Calculated properties

## Si$_7$C [P$\bar{4}$3m], uniaxially strained by +3% along [001]
GFN1-xTB (tight binding) results
average volume per atom: 19 Å³ per atom

## NbMoS2Se2 [P-6m2]
PBE+D3(BJ) results
average volume per atom: 19 Å³ per atom

## MgZn$_7$O$_8$ (magnesium zinc oxide) [C2/m], +1% (001) biaxial strain
GGA-PBEsol results
average volume per atom: 10 Å³ per atom

## Ti$_3$PtSi$_4$ (titanium platinum silicide) [Pm], uniaxially strained by -3% along [001]
GGA-PBEsol results
average volume per atom: 14 Å³ per atom

## InAl$_2$P$_3$ (indium aluminum phosphide) [P3m1]
MACE-MPA-0+D3(BJ) (machine-learned potential) results
average volume per atom: 22 Å³ per atom

## LaFe$_3$Si$_2$ (lanthanum iron silicide) [P6/mmm], -2.4% (0001) biaxial strain
rSCAN results
average volume per atom: 15 Å³ per atom

## NiO [P42/mmc], +1% uniaxial strain along [100]
SevenNet-l3i5 (machine-learned potential) results
average volume per atom: 12 Å³ per atom
observed: unstrained NiO (Fm-3m): volume 9.11 Å³/atom (diffraction)

## Ru-Cu-Al compound RuCuAl$_6$ [P$\bar{6}$m2], external pressure of 2.5 GPa
PET-OMAD-S (machine-learned potential) results
average volume per atom: 15 Å³ per atom